Simulation summary

Al₅CuW₂ (space group P4/mmm); rSCAN; calculated band gap: 0.0 eV
MoTaO4 (space group P-421m); DFT (r2SCAN); calculated band gap: 0.0 eV
AgC₂N₃ (space group Pnma), +1% biaxial strain in the (001) plane; hybrid DFT (HSE06); calculated band gap: 4.9 eV
IrNiRu (space group I4mm); hybrid DFT (HSE06); calculated band gap: 0.0 eV
AgMgCsS₂ (space group Cmme), +3% biaxial strain in the (010) plane, other dimensions held; hybrid DFT (HSE06); calculated band gap: 3.3 eV
Zn₃CdO₄ (space group Amm2), on the lattice of MgZn3O4; hybrid DFT (HSE06); calculated band gap: 2.0 eV; vs expt.: Zn3CdO4 (alloy, P63mc): band gap 2.46 eV (film, near-band-edge luminescence)
Ca₄B₂O₆BrCl (space group P3m1); DD-r2SCANH; calculated band gap: 6.6 eV
TaZrLaO₆ (space group P3̄1c); evGW@r2SCAN; calculated band gap: 7.3 eV
Ti3ZrRu4 (space group Pmmm), on the lattice of Ti3NbRu4; DFT (r2SCAN); calculated band gap: 0.0 eV
Mg₃PbTeSSe₂ (space group Cm); PBEsol+D3(BJ); calculated band gap: 1.9 eV
BiAlSe (space group P2₁/m), +2.4% uniaxial strain along [010]; r2SCAN+D3(BJ); calculated band gap: 1.1 eV
GaCu₂ScO₄ (space group P3̄m1), at 8 GPa; DD-RSH-CAM; calculated band gap: 3.4 eV
rhombohedral NbKO₃; LDA (VWN); calculated band gap: 2.5 eV
BaSiF₆ (space group Fm3̄m), +4.5% biaxial strain in the (001) plane, other dimensions held; hybrid DFT (HSE06); calculated band gap: 8.6 eV
Cd₂BeTe₃ (space group P3m1); evGW@r2SCAN; calculated band gap: 2.3 eV
IrNbHf₂O₈ (space group Cmm2); HSEsol; calculated band gap: 1.9 eV
Ag₅Pd (space group Cmmm); DFT (r2SCAN); calculated band gap: 0.0 eV
PtGeSi (space group F4̄3m); hybrid DFT (HSE06); calculated band gap: 0.0 eV
Al₂GaScN₄ (space group P2/m); DD-r2SCANH; calculated band gap: 3.2 eV
HgZn4Te5 (space group I-4m2), +3.6% shear strain between [100] and [001]; DD-r2SCANH; calculated band gap: 1.5 eV
In₂ZnSiN₄ (space group I4̄2m); PBE0; calculated band gap: 2.9 eV
B2NP (space group P-4m2), at 4 GPa; hybrid DFT (HSE06); calculated band gap: 1.3 eV
Cd₅SSe₃Te (space group R3m), +2.4% uniaxial strain along [11-20]; PBE0+SOC; calculated band gap: 1.1 eV
CuTa (space group Pnma); hybrid DFT (HSE06); calculated band gap: 0.0 eV